Calculated properties

Within DFT-r2SCAN, the (110) facet of HfCoNiGa intermetallic (F-43m) (4.2-Å-thick slab) is found to have a degree of spin polarisation around E_F of 10.06 % and a largest local magnetic moment (spin contribution) of 1.234 Bohr magnetons.

Within Stillinger-Weber (force field), the mercury zinc telluride HgZn2Te3 (Imm2) (remark: without LO-TO splitting) is found to have a top zone-centre optical mode of 271 cm-1.

the molybdenum manganese telluride Mo6MnTe6 (C2/m) was studied in DFT-HSE06 (remark: not the ground state), where its near-Fermi-level density of states (DOS, window half-width ≈ 0.4 eV) equals 0.128 states/eV per atom, its degree of spin polarisation around E_F equals -20.15 % and its largest local magnetic moment (spin contribution) equals 4.559 Bohr magnetons.

the manganese silicide Mn3Si2 (R-3m) was studied in DFT-PBEsol, where its near-Fermi-level density of states (DOS, window half-width ≈ 0.4 eV) equals 0.965 states/eV per atom, its degree of spin polarisation around E_F equals 36.11 % and its largest local magnetic moment (spin contribution) equals 0.967 Bohr magnetons.

Br substituting for Se in Ti5Se4 (I4/m) (1 in 12) was studied in SG4, where its near-Fermi-level density of states (DOS, window half-width ≈ 0.4 eV) equals 0.701 states/eV per atom.

Within MS1, TiV4Pt5 intermetallic (P4/mmm) (remark: doubtful: it includes the strain energy of another functional's geometry) is found to have a formation energy per atom of -0.78 eV atom⁻¹.

Within DFT-HSE06, neutral O_i in Ca2MgZnBi4 intermetallic (I-4m2) (32-atom supercell, referenced to the pure elements) (remark: doubtful: it includes the strain energy of another functional's geometry) is found to have a formation energy of -2.59 eV.

The (100) facet of vanadium oxide VO2 (P-1) (13.8-Å-thick slab) was studied in DFT-HSE06, where its calculated band gap E_g equals 1.65 eV. Experiment gives bulk VO2 (P-1) a band gap of 0.6 eV (infrared micro-reflectance and micro-ellipsometry).

I_Te (site 3 of 3) in silver vanadium telluride Ag3VTe4 (Pmn2_1) (1-in-16 replacement) was studied in optB88-vdW (remark: doubtful: it includes the strain energy of another functional's geometry), where its substitution energy equals -0.62 eV.

ZrAu2 intermetallic (I4/mmm) was studied in DFT-PBEsol, where its atomic volume equals 18.3 A^3/atom.

The (10-10) facet of Nb4V2Mo3 intermetallic (P-3m1) (11.6-Å-thick slab) was studied in DFT-r2SCAN, where its average nearest-neighbour interatomic distance equals 2.611 angstrom, its z_max − z_min of the slab's atomic positions equals 10.20 angstrom and its separation of the closest pair of atoms equals 2.443 angstrom.

Rh substituting for Ge in MnGaGe (P4/nmm) (1 in 8) was studied in DFT-PBEsol, where its near-Fermi-level density of states (DOS, window half-width ≈ 0.4 eV) equals 0.509 states/eV per atom, its degree of spin polarisation around E_F equals -18.67 %, its total magnetic moment per cell equals 14.88 Bohr magnetons and its largest local magnetic moment (spin contribution) equals 2.048 Bohr magnetons.

the (100) Zn5Se2Te3 surface (Imm2) (8.3-Å-thick slab) was studied in rMS-RPBEl, where its calculated minimum vertical band gap equals 2.055 eV.

BaCuZnAl intermetallic (R3m) was studied in HISS, where its near-Fermi-level density of states (DOS, window half-width ≈ 0.4 eV) equals 0.428 states/eV per atom.

Within DFT-r2SCAN, Sc4Rh2Ga intermetallic (R-3m) is found to have a formation energy per atom of -0.78 eV atom⁻¹.

the copper hafnium selenide Cu2HfSe3 (P2_1/m) was studied in HSE06+D3(BJ), where its calculated max. energy gap near E_F equals 1.150 eV and its calculated highest occupied to lowest unoccupied eigenvalue gap equals 1.150 eV.

Neutral Vac_Ba (site 2 of 2) in barium scandium bismuth oxide Ba3Sc2BiO9 (P-3m1) (30 atoms per supercell) was studied in DFT-PBEsol, where its near-Fermi-level density of states (DOS, window half-width ≈ 0.4 eV) equals 0.792 states/eV per atom.

Neutral Vac_P in hafnium cobalt phosphide HfCoP (Pnma) (24-atom supercell, referenced to the pure elements) was studied in MACE-MPA-0 (machine-learned potential), where its formation energy equals 4.07 eV.

Within sX-LDA, the (110) facet of magnesium cadmium telluride MgCd2Te3 (Cmc2_1) (9.0-Å-thick slab) is found to have a calculated band gap E_g of 2.37 eV.

Within AM05, the (11-20) facet of AgCu3 intermetallic (R-3m) (6.6-Å-thick slab) is found to have an electron work function of 4.15 eV.

Se_P (site 2 of 2) in Al7P4As3 (C2) (1-in-8 replacement) was studied in DFT-r2SCAN, where its calculated max. energy gap near E_F equals 1.845 eV and its calculated highest occupied to lowest unoccupied eigenvalue gap equals 0.000 eV.

Within MACE-MPA-0 (machine-learned potential), the (010) facet of hafnium titanium silicide HfTiSi (Pnma) (9.1-Å-thick slab) is found to have a surface formation energy of 2.14 J m-2.

Within DFT-HSE06, the (001) surface of CaO2 (Immm) (9.1 Å film) is found to have an electron affinity (EA) of 0.79 eV.

Within DFT-r2SCAN, the magnesium cadmium zinc oxide MgCd2Zn2O5 (I-4m2) is found to have a unit-cell parameter a of 3.338 angstrom and a unit-cell parameter c of 24.11 angstrom.

Au_Pt in niobium platinum silicide Nb2PtSi2 (P4/mbm) (1-in-6 replacement) was studied in MACE-MPA-0 (machine-learned potential), where its substitution energy equals 1.45 eV.

Within HISS, the (100) facet of cesium rubidium palladium selenide CsRbPdSe2 (Imm2) (3.8-Å-thick slab) (remark: doubtful: it includes the strain energy of another functional's geometry) is found to have a surface formation energy of 0.46 J m-2.

the (100) ZnGdAsO surface (P4/nmm) (3.9-Å-thick slab) was studied in DFT-r2SCAN, where its ionization energy equals 4.37 eV.

Au2Cu2Sn3Bi (P3m1) was studied in r2SCAN+SOC, where its near-Fermi-level density of states (DOS, window half-width ≈ 0.2 eV) equals 0.385 states/eV per atom.

Within mTASK, neutral Se_Ag in lithium silver gallium selenide LiAgGa2Se4 (I-4) (32 atoms per supercell) is found to have a total magnetic moment per cell of 1 Bohr magnetons and a largest local magnetic moment (spin contribution) of 0.431 Bohr magnetons.

In substituting for Al (next to 1 As and 3 P) in Al3B2P4As (Cm) (1 in 21) was studied in DFT-HSE06 (remark: doubtful: the cell isn't fully relaxed), where its substitution energy equals 1.15 eV.

Within r2SCAN+rVV10, Pd_Se (site 1 of 2) in 3R-InSe (with 12.5% palladium) is found to have a calculated max. energy gap near E_F of 0.225 eV and a calculated highest occupied to lowest unoccupied eigenvalue gap of 0.225 eV. When undoped InSe (γ, R3m) is measured, the band gap is 1.25 eV (single crystal, 298 K, PL peak energy, exfoliated multilayer flake about 20 nm thick, photoluminescence).

ScZr4N (P-1) was studied in MS1, where its near-Fermi-level density of states (DOS, window half-width ≈ 0.4 eV) equals 0.895 states/eV per atom.